rock-salt CrN (Fm-3m) by revPBE (remark: not the ground state; doubtful) => volume 9.2 Å³ per atom [experiment: volume 8.92 Å³/atom (diffraction)]
InSn (Cmme) by DFT-PBE => volume 28.0 Å³ per atom
ordered Hf0.25Ti0.75Si2 (C222) by SevenNet-l3i5 (machine-learned potential) => volume 14.6 Å³ per atom
ordered Ta0.5Nb0.5N (Imm2) by MACE-MPA-0 (machine-learned potential) => volume 10.9 Å³ per atom
Si4TiV (Amm2), -3% uniaxial strain along [001] by PET-OMat-S (machine-learned potential) => volume 13.5 Å³ per atom
Bi4AsO4Br (C2/m), -3% uniaxial strain along [100] by DFT-PBE => volume 19.7 Å³ per atom
ordered Si0.5Sn0.5 (R3m), -2% biaxial strain in the (0001) plane by DFT-PBEsol => volume 26.1 Å³ per atom
Ge3IrLa (I4mm), +2% biaxial strain in the (001) plane by DFT (LDA) => volume 19.8 Å³ per atom
Cl3CoCs (P63/mmc) by PET-OMat-S (machine-learned potential) => volume 28.5 Å³ per atom [experiment: volume 27.09 Å³/atom (diffraction)]
InAl2As2Sb (Imm2) by DFT-PBEsol => volume 26.4 Å³ per atom
Re2S3Se (P3m1) by rVV10 => volume 18.9 Å³ per atom
N3Nb2Ta (P-3m1) by SevenNet-l3i5 (machine-learned potential) => volume 10.9 Å³ per atom
AgCuAl2 (P-6m2) by EAM (force field) (remark: doubtful: it relaxed to a cell whose proportions differ from the given one's by over 8%) => volume 15.6 Å³ per atom
ordered Mg0.5Zn0.5O (R3m), -1.5% biaxial strain in the (10-10) plane by rigid-ion Morse (force field) => volume 11.7 Å³ per atom
PtSi (P63mc) by r2SCAN+rVV10 => volume 19.1 Å³ per atom [experiment: PtSi (Pnma): volume 14.95 Å³/atom (diffraction)]
BiCaNa3Se4 (P-43m) by DFT-PBEsol => volume 31.4 Å³ per atom
InSbSe3 (C2/m) by PBE+D3(BJ) => volume 25.6 Å³ per atom
ordered Hf0.5Zr0.5S2 (I41/a) by DFT-PBE => volume 20.9 Å³ per atom
CoMnPd6 (P4/mmm) by DFT-PBEsol => volume 14.0 Å³ per atom
HfO8TiZr2 (I-42m) by PBEsol+U => volume 10.9 Å³ per atom
Ge6HfSi5 (P3m1) by DFT-PBE => volume 23.2 Å³ per atom
O4TaY (P21), +2.4% biaxial strain in the (001) plane by DFT-PBEsol => volume 12.0 Å³ per atom [experiment: unstrained O4TaY (P2/c): volume 12.25 Å³/atom (diffraction)]
InGa3Al2As6 (P3m1) by revPBE+D3(BJ) => volume 23.4 Å³ per atom
C6PbSi5 (P3m1) by GFN1-xTB (tight binding) => volume 12.2 Å³ per atom